DFT results

Within r2SCAN, Cs2TiF6 in P-3m1 (on the lattice of Cs2HfF6) (remark: doubtful: two programs disagree under PBEsol; without LO-TO splitting) is found to have a top zone-centre optical mode of 581 1/cm.

rock salt cadmium sulfide in Fm-3m, cubic (+3% uniaxial strain along [001]) was studied in PET-OMAD-S (machine-learned potential) (remark: without LO-TO splitting), where its top zone-centre optical mode equals 162 1/cm. In the lab, CdS (F-43m) shows a highest zone-centre phonon of 246 cm⁻¹ (film, 4.1 nm, 100 K, in situ resonant Raman).

Within Stillinger-Weber (force field), CdHg3Te4 in R3m (at 0.5 GPa) (remark: without LO-TO splitting) is found to have a top zone-centre optical mode of 200 1/cm.

FeAl in Imma (+3% biaxial strain in the (001) plane, other dimensions held) was studied in r2SCAN (remark: without LO-TO splitting), where its top zone-centre optical mode equals 356 1/cm.

Within r2SCAN, MgCd6SeTe6 in R3m, rhombohedral (remark: without LO-TO splitting) is found to have a top zone-centre optical mode of 262 1/cm.

Within PET-OMat-S (machine-learned potential), Cu3Pt in R-3m (on the lattice of Cu3Ni) (remark: without LO-TO splitting) is found to have a top zone-centre optical mode of 314 1/cm.

ZrSi2CGe2 in Imm2 (+1.5% biaxial strain in the (100) plane) was studied in PET-OMat-S (machine-learned potential) (remark: without LO-TO splitting), where its top zone-centre optical mode equals 730 1/cm.

Ca3Sn in Pm-3m, cubic was studied in PET-OMat-S (machine-learned potential) (remark: without LO-TO splitting), where its top zone-centre optical mode equals 211 1/cm.